geikielite (MgTiO3) (temperature: 300) was studied in Boltzmann equation in the hybrid HSE06, where its mean phonon thermal conductivity at 300 K from Boltzmann transport with the HSE06 hybrid functional equals 11.13 W/m·K, its phonon thermal conductivity κ_ph in the direction where it is lowest, from the Boltzmann equation with HSE06 at 300 K equals 10.48 W/m·K, its κ_L anisotropy (max/min) at 300 K from the HSE06 phonon BTE equals 1.09, its mean relative phonon linewidth at 300 K (BTE, HSE06) equals 1.92 % and its proportion of lattice thermal conductivity due to interband phonon tunnelling at 300 K (Boltzmann transport, HSE06) equals 5.21 %. In experiments on it, the thermal conductivity is 6.7 W/(m K) (ceramic, 298 K, 1.7% porosity). Within r2SCAN, HfTaPt6 (P63/mmc) is found to have a spin polarization of the current (negative for minority spin) of 0.00 %, a smallest principal value of the plasma frequency tensor of 1.99 eV, a maximum directional plasma frequency ω_p,max of 2.63 eV, a resistivity scaling figure of merit ρ_0 × λ of 29.0 10⁻¹⁶ Ω m², a ρ × λ (best axis) of 23.5 10⁻¹⁶ Ω m² and a ρλ along the worst axis of 54.1 10⁻¹⁶ Ω m². Within r2SCAN, a (210) slab of RhCd2Pb (#225) (remark: perhaps lowered by a distortion) is found to have a surface formation energy of 0.16 J/m^2. Within r2SCAN, a (110) slab of L12 YbTl3 is found to have a WF of 3.68 eV. A (213) slab of CaZnSn2As4 (#82) was studied in r2SCAN+rVV10, where its surface formation energy equals 0.61 J/m^2. Ca3AlN3 (#14) was studied in HSE06, without spin-orbit coupling, where its calculated photodiode E_g equals 3.64 eV. Within HSE06, AlVO4 (#152) is found to have a calculated band gap of 5.22 eV. Within HSEsol, K2HgGeSe4 (I-42m) is found to have a high-frequency dielectric constant of 5.49, a lowest optical phonon frequency at Γ of 40 1/cm and a frequency of the highest optical mode at the Γ point (LO–TO splitting included) of 301 1/cm. Sc3Co3Al (#63) was studied in r2SCAN, where its mass per unit volume equals 4.97 g cm⁻³, its E_compound − E_competing phases equals 72 meV per atom, its E_coh equals 4.57 eV per atom and its electronic DOS g(E_F) equals 0.58 per eV per atom. GeSe2 (#164) was studied in HSE06+D3, where its calculated minimum direct energy gap equals 1.17 eV, its calculated electronic band gap E_g with SOC included equals 0.29 eV, its mass per unit volume equals 5.93 g cm⁻³ and its E_compound − E_competing phases equals 106 meV per atom. Measurements on GeSe2 (P21/c) find a band gap of 2.74 eV (at an unstated temperature). Measurements on GeSe2 (amorphous) find a density of 4.22 g/cm³. Measurements on GeSe2 (amorphous, glass) find an optical gap of 2.24 eV (approximate). HfO2 (#60) was studied in r2SCAN+rVV10, where its mass per unit volume equals 9.59 g cm⁻³, its E_compound − E_competing phases equals 36 meV per atom and its E_coh equals 7.96 eV per atom. In the lab, HfO2 (monoclinic, P21/c) shows a cohesive energy of 7.6959 eV per atom (0 K). In the lab, HfO2 (phase not stated) shows a density of 10.2 g/cm³. Sr4Se3 (#166) was studied in r2SCAN, where its net magnetic moment μ equals 0.00 μB per atom. ZnBe2Te3 (#9) was studied in HSE06, where its largest eigenvalue of the κ_l tensor at 300 K (HSE06 + BTE) equals 19.01 W/m·K. Within r2SCAN, InAl2P3 (#44) is found to have a calculated band gap of 1.85 eV. Within r2SCAN, Ba3Ir (#193) is found to have a mass per unit volume of 4.89 g cm⁻³, an E_coh of 3.50 eV per atom and an electronic DOS g(E_F) of 0.77 per eV per atom. Within HSE06, BaAl4O7 (#15) is found to have a calculated band gap of 5.41 eV.